Computed values

Within r²SCAN, MnMgBa$_{2}$O$_{6}$ [Fm$\bar{3}$m] is found to have a magnetic moment of 0.10 Bohr magnetons per atom. CrTiHf$_{2}$N$_{4}$ [P2/m] was studied in r²SCAN, where its magnetic moment equals 0.25 Bohr magnetons per atom. Cd2FeHgTe4 [Pmm2] (+2.25% uniaxial strain along [010]) was studied in BEEF-vdW, where its magnetic moment equals 0.01 Bohr magnetons per atom. Within HSEsol, ZnPtCoTi [F$\bar{4}$3m] (with the lattice vectors of TiCoNiZn) is found to have a magnetic moment of 0.25 Bohr magnetons per atom. Within PBEsol, CuCo [P$\bar{3}$m1] (pressurized to 10 GPa) is found to have a magnetic moment of 0.76 Bohr magnetons per atom. FeLiBr$_{2}$I$_{2}$ [C2] ((001) plane strained biaxially by -0.75%) was studied in r²SCAN, where its magnetic moment equals 0.00 Bohr magnetons per atom. TiCsI$_{3}$ [P6$_{3}$/mmc] (+2% biaxial strain parallel to (10$\bar{1}$0), zero out-of-plane strain) was studied in PBEsol, where its magnetic moment equals 0.28 Bohr magnetons per atom. Within r²SCAN, Pt$_{3}$CoFe$_{2}$ [P2/m] is found to have a magnetic moment of 1.62 Bohr magnetons per atom. Within PBEsol, Zn$_{2}$Co$_{3}$Nb [P4/mmm] is found to have a magnetic moment of 0.02 Bohr magnetons per atom. Within vdW-DF2, Hg$_{5}$Cu$_{4}$Mn [P4/mmm] ((001) plane strained biaxially by -1.2%) is found to have a magnetic moment of 0.38 Bohr magnetons per atom. uranium diarsenide [Pnma] was studied in PBEsol+SOC, where its magnetic moment equals 0.53 Bohr magnetons per atom. Fe$_{7}$Ge [Fm$\bar{3}$m] (with the lattice vectors of Ni$_{7}$Ge) was studied in PBEsol, where its magnetic moment equals 1.68 Bohr magnetons per atom. Within LDA, Mn5B6 [Cmmm] (spins ferromagnetic) (remark: doubtful: the result may owe much to the strain of another method's geometry) is found to have a magnetic moment of 0.70 Bohr magnetons per atom. Mo$_{3}$TiS$_{2}$Se$_{4}$Te$_{2}$ [P3m1] was studied in GAM, where its magnetic moment equals 0.02 Bohr magnetons per atom. Within PBEsol+SOC, Ba2Al3FeO8 [P3] is found to have a magnetic moment of 0.36 Bohr magnetons per atom. Within HSE06, Ni$_{5}$Pu [P6/mmm] ((0001) plane strained biaxially by +0.5%) is found to have a magnetic moment of 1.00 Bohr magnetons per atom. Within HSE06, NpSi$_{3}$ [P4/mmm] (+2.4% biaxial strain parallel to (001), zero out-of-plane strain) is found to have a magnetic moment of 0.00 Bohr magnetons per atom. Mo2PtNiSi2 [F-43m] was studied in PBEsol, where its magnetic moment equals 0.15 Bohr magnetons per atom. Experimentally, SnCo2Ti (Fm-3m) has a net moment of 0.492 μB/atom (at 5 K, by SQUID magnetometry, on a polycrystal). Within HSE06, SnCo$_{2}$Ti [P4/mmm] (remark: doubtful) is found to have a magnetic moment of 0.51 Bohr magnetons per atom. Within HSE06, Ag2FeSe2O6 [R-3m] (remark: not the ground state) is found to have a magnetic moment of 0.36 Bohr magnetons per atom. Within WC, CuNpSbO [P4/nmm] ([110]–[001] shear strain: +3.6%) is found to have a magnetic moment of 0.82 Bohr magnetons per atom. In the lab, NiCoFeMn (fcc, Fm-3m) shows a saturation moment per atom of 0.19 μB (as-cast, not at 0 K). Within PBEsol, NiCoFeMn [I$\bar{4}$m2] is found to have a magnetic moment of 0.99 Bohr magnetons per atom. AlPbMn$_{2}$ [P4/mmm] (with the lattice vectors of Mn$_{2}$GaAl) was studied in HLE17, where its magnetic moment equals 1.45 Bohr magnetons per atom. MnPbC$_{2}$O$_{6}$ [R$\bar{3}$m] was studied in HSE06, where its magnetic moment equals 0.50 Bohr magnetons per atom.